Simulation summary

Crystal; Symmetry; Case; lab value; Functional; Remark; Result
t-ZrO2; -; -; "Poisson's ratio = 0.31 (tetragonal, TZP ceramic); ZrO2 (phase not stated): longitudinal speed of sound = 7020 m/s (ceramic, sample density 5.70 g/cm3), transverse speed of sound = 3660 m/s (ceramic, sample density 5.70 g/cm3)"; r2SCAN; -; "single-crystal elastic constant C33 309.8 GPa; single-crystal elastic constant C44 29.88 GPa; ν_VRH 0.331; longitudinal wave speed cL in a polycrystal 6.948 km s⁻¹; aggregate shear-wave velocity VS 3.495 km s⁻¹; Debye temperature from elastic wave velocities 519.9 K"
V2Pd5Pt; I4/mmm; -; -; SCAN; doubtful: it includes the strain energy of another functional's geometry; enthalpy of mixing ΔH_mix from the Pm-3m end members VPt3 and VPd3 -28.41 meV per atom
ordered In0.75Al0.25As; R3m; -; -; LDA; without LO-TO splitting; maximum zone-center phonon frequency (no LO-TO splitting) 357 cm-1
Li2GeSSe2; Cmc2_1; -; -; PET-OMat-S (machine-learned potential); -; "VRH shear modulus G 13.25 GPa; polycrystalline Young's modulus (Hill) 34.60 GPa; ν_VRH 0.305; longitudinal wave speed cL in a polycrystal 3.788 km s⁻¹; aggregate shear-wave velocity VS 2.006 km s⁻¹; Debye temperature from elastic wave velocities 233.9 K"
copper fluoride (CuF3); P6_322; -2% biaxial strain in the (10-10) plane; -; PET-MAD-S 1.6 (machine-learned potential); -; cell volume per atom 10.4 Å^3/atom
cadmium mercury zinc sulfide (CdHgZn2S4); Cm; +1.5% uniaxial strain along [010]; -; r2SCAN; -; "longest S bond length in the first coordination shell 2.553 Å; ⟨ε⊥⟩ -0.485 %"
CaZn4Se4Te; Imm2; -; -; GW (G0W0@HSE06); -; calculated band gap 2.46 eV
Al-Zn compound AlZn3; R-3m; +3% biaxial strain in the (0001) plane, other dimensions held; -; PET-OMat-S (machine-learned potential); -; "strain energy 10.48 meV per atom; half-trace of the in-plane stress tensor (compression negative) 3.207 GPa"
hafnium zirconium tin oxide (HfZr2SnO8); P-42m; -; -; MACE-MPA-0 (machine-learned potential); -; min. optical phonon freq. at Γ (imag. as negative) 103.1 cm-1
CuAu-ordered InGaP2; P-4m2; -; -; BEEF-vdW; -; enthalpy of mixing ΔH_mix from the F-43m end members InP and GaP 26.44 meV per atom
SrZnB2O5; C2; -; -; SevenNet-0+D3(BJ) (machine-learned potential); -; min. optical phonon freq. at Γ (imag. as negative) 98.12 cm-1
moganite (SiO2); -; -; SiO2 (P42/mnm): optical gap = 8.75 eV (single crystal, 290 K, optical absorption threshold); HSE06; -; calculated minimum vertical band gap 7.861 eV